Computed values

InMo3Se3 in P63/m was studied in r²SCAN, where its formation energy equals -0.5 eV/atom. Within PBE+D3, (POCl$_{3}$)$_{2}$(Cl$_{2}$) in P-1 is found to have a formation energy of -1.0 eV/atom. Within PBEsol, Y$_{2}$Fe$_{3}$Co in P6$_{3}$/mmc is found to have a formation energy of -0.1 eV/atom. BeAl$_{2}$S$_{4}$ in Pnma was studied in r2SCANh, where its formation energy equals -1.3 eV/atom. Within r2SCAN+rVV10, CrBr$_{2}$ in C2/m is found to have a formation energy of -1.0 eV/atom. Measurements on it find a formation enthalpy of -72.2 kcal/mol (monoclinic, 298 K). Ba$_{5}$I$_{8}$Cl$_{2}$ in Immm was studied in PBE, where its formation energy equals -2.0 eV/atom. Within r2SCAN+rVV10, FeO in P4/nmm is found to have a formation energy of -1.3 eV/atom. Experimentally, FeO (Fm-3m) has a formation enthalpy of -272 kJ/mol, or -1.41 eV/atom (powder, tabulated thermochemical value). Within r2SCAN+rVV10, BiNiO$_{3}$ in P2$_{1}$/c is found to have a formation energy of -1.2 eV/atom. NaNi2S3 in R-3m was studied in r2SCAN+rVV10, where its formation energy equals -0.7 eV/atom. Li5CBr in P-6m2 was studied in r²SCAN, where its formation energy equals -0.3 eV/atom. Ar$_{2}$NaSbF$_{6}$ in Fm-3m was studied in PBE, where its formation energy equals -1.9 eV/atom. K$_{2}$OsCl$_{4}$F$_{2}$ in I4/mmm was studied in r2SCAN+rVV10, where its formation energy equals -1.8 eV/atom. Within r²SCAN, LuCdAl in P-6m2 is found to have a formation energy of -0.4 eV/atom. Within PBE, LiEuAs in P6$_{3}$/mmc is found to have a formation energy of -1.1 eV/atom. Within PBEsol, TiNbRu$_{2}$As$_{2}$ in P-4m2 is found to have a formation energy of -0.5 eV/atom. Cs$_{3}$BO$_{3}$ in P6$_{3}$/m was studied in r2SCAN+rVV10, where its formation energy equals -2.1 eV/atom.